{"formula": "HfSeS", "case": "sheet", "xc": "vdW-DF-cx", "ionization potential (IP) [eV]": 5.92}
{"formula": "AlBN₂", "case": "(11-20) film, thickness ≈ 7 Å, indices referred to the ordered cell", "xc": "PBE0@PBE", "ionization potential (IP) [eV]": 6.19}
{"formula": "low quartz (silicon(IV) oxide)", "case": "(0001) surface plane, thickness t = 5.5 Å", "xc": "HSE06@PBE", "ionization potential (IP) [eV]": 9.64, "observed": "SiO2 (amorphous): ionisation energy 9.4 eV"}
{"formula": "orthorhombic Sc₃In₂N₅(010) surface", "sg": "Immm", "case": "thickness t = 6.9 Å", "xc": "DFT (PBE)", "ionization potential (IP) [eV]": 4.00}
{"formula": "zinc tin antimonide (ZnSnSb₂)", "case": "(110) film, around 9 angstroms thick, outermost antimony swapped out for phosphorus", "xc": "DFT (PBE)", "ionization potential (IP) [eV]": 4.74}
{"formula": "3R-WS2", "sg": "R3m", "case": "sheet, 5 layers", "xc": "vdW-DF-cx", "remark": "doubtful", "ionization potential (IP) [eV]": 5.09, "observed": "WS2 (R3m): ionisation energy 5.74 eV (film, 1 layer)"}
{"formula": "trigonal bismuth tellurium iodide (BiTeI)", "sg": "P3m1", "case": "sheet, N = 3 layers", "xc": "PBE+D4", "remark": "doubtful", "ionization potential (IP) [eV]": 4.70}
{"formula": "Hf2SSe3", "sg": "Pm", "case": "sheet, 3 layers", "xc": "HSE06@PBE", "ionization potential (IP) [eV]": 6.12}
{"formula": "thortveitite-type cadmium pyrovanadate(110) surface", "case": "thickness t = 5.5 Å", "xc": "DFT (PBE)", "ionization potential (IP) [eV]": 7.25}
{"formula": "CdI2-type hafnium(IV) sulfide", "case": "sheet, 1-layer-thick film", "xc": "MS2", "ionization potential (IP) [eV]": 6.63}
{"formula": "chalcopyrite MgSiN2", "sg": "I-42d", "case": "(110) surface, 6.5 Å film", "xc": "DFT (PBE)", "ionization potential (IP) [eV]": 5.21}
{"formula": "trigonal In₂GaAlSb₄(11-20) surface", "sg": "P3m1", "case": "thickness t = 6.7 Å", "xc": "DFT (LDA)", "ionization potential (IP) [eV]": 5.02}